With PBEsol, we obtain for EuVSe4 in I41/amd a largest single-site spin moment (m_max) of 6.349 μB.
With MS2, we obtain for cubic Ni2RuGe (nickel ruthenium germanide) in Fm-3m an electronic density of states near the Fermi level (within about 0.2 eV) of 1.002 states/eV per atom and an average Fermi velocity of 2.288 10⁵ m/s.
Calculations on orthorhombic CuBF4 in Cmcm with RPBE yield an effective mass of electrons of 0.79 m₀.
Calculations on gamma-SnF2 in P41212 with MACE-MPA-0 (machine-learned potential) yield an atomic volume of 20 Å³/atom. Experimentally, SnF2 (P212121) has a volume of 18.11 Å³/atom (diffraction).
Calculations on rhombohedral Zn2InAl3O8 (zinc indium aluminum oxide) in R-3m with WC yield an atomic volume of 10 Å³/atom.
Calculations on orthorhombic Ga3PAsSb in Imm2 with r²SCAN yield an atomic volume of 24 Å³/atom.
Calculations on rhombohedral MoSTe in R3m (under biaxial strain of +2.4% in the (0001) plane, other dimensions fixed) with PBE+D3(BJ) (remark: without LO-TO splitting) yield a highest phonon wavenumber at q = 0 (without LO–TO splitting) of 398 cm-1.
Calculations on a sheet of Bi2Te3 (-1% biaxial strain in its plane) with PBE+D3 yield a calculated smallest direct gap of 1.323 eV.
Calculations on orthorhombic FePtNi2 intermetallic in Cmmm with EAM (force field) yield a bulk modulus B0 of 195 GPa.
Calculations on CoNi2Si6 in I4/mmm with r²SCAN+rVV10 yield an atomic volume of 13 Å³/atom.
Calculations on rhombohedral GaAlNP in R3m with r²SCAN yield an atomic volume of 16 Å³/atom.
Calculations on Ni2GaBi in Pmn21 with MACE-MPA-0 (machine-learned potential) (remark: without LO-TO splitting) yield a highest phonon wavenumber at q = 0 (without LO–TO splitting) of 217 cm-1.